formula	symmetry	system	functional	result	experiment
Cs₂LiAsO₄	Cmc2₁, no. 36	Hᵢ center	derived from the study of a defect (r2SCAN, against HSE06's band edges), and from the study of self-trapping (r2SCAN, with the carrier's self-interaction removed)	hole-to-proton replacement energy -0.85 eV	-
CdZn₄Te₄Se	Imm2, no. 44	Cr_Zn center	the study of a defect in HSE06 (with r2SCAN+rVV10's lattice and size correction)	donor level below the CBM (HSE06) 1.97 eV; defect acceptor charge transition level (CTL) relative to EV from the HSE06 hybrid functional 1.43 eV; deepest defect energy level above the VBM or below the CBM, whichever is closer (DFT-HSE06) 0.61 eV	-
Zr₆FeBi₂(0001) surface	P6̄2m, no. 189	-	DFT-r2SCAN	work function 3.29 eV	-
Li₂CdSiSe₄	I4̄, no. 82	-	DFT-HSE06	computed band gap 3.51 eV	-
KAsBr₄	C2/c, no. 15	-	r2SCAN+rVV10	E_form -0.96 eV per atom	-
SrO₃	Aea2, no. 41	-	DFT-r2SCAN	high-frequency dielectric constant ε∞ (r2SCAN) 2.86	-
Ru₂IrO₆(112̄1) surface	P321, no. 150	-	BEEF-vdW, on RPBE's structures	H adsorption energy (BEEF-vdW) -1.15 eV; S adsorption energy (BEEF-vdW) -0.33 eV; BEEF-vdW adsorption energy of H relative to that of S -0.82 eV	-
Ba₂ZnWO₆ (barium zinc tungstate)	Fm3̄m, no. 225	-	r2SCAN+U	average volume per atom 13.4 A^3/atom	volume 13.37 Å³/atom (diffraction)
double perovskite barium indium niobate	-	-	DFT-r2SCAN	electron polaron level below the CBM 1.43 eV; electron self-trapping energy 0.55 eV; E_CBM − E_level for an electron self-trapped on niobium 1.43 eV	-
NaGe₂N₃	Cmc2₁, no. 36	-	HSE06+D3	total magnetic moment per atom 0.00 μ_B/atom	-
CaMg₂F₆	P3̄1m, no. 162	-	DFT-r2SCAN	E_form -3.95 eV per atom	-
CdAlSbTe	R3m, no. 160	V_Al⁰ center, Al-rich	r2SCAN+rVV10	formation energy 3.26 eV	-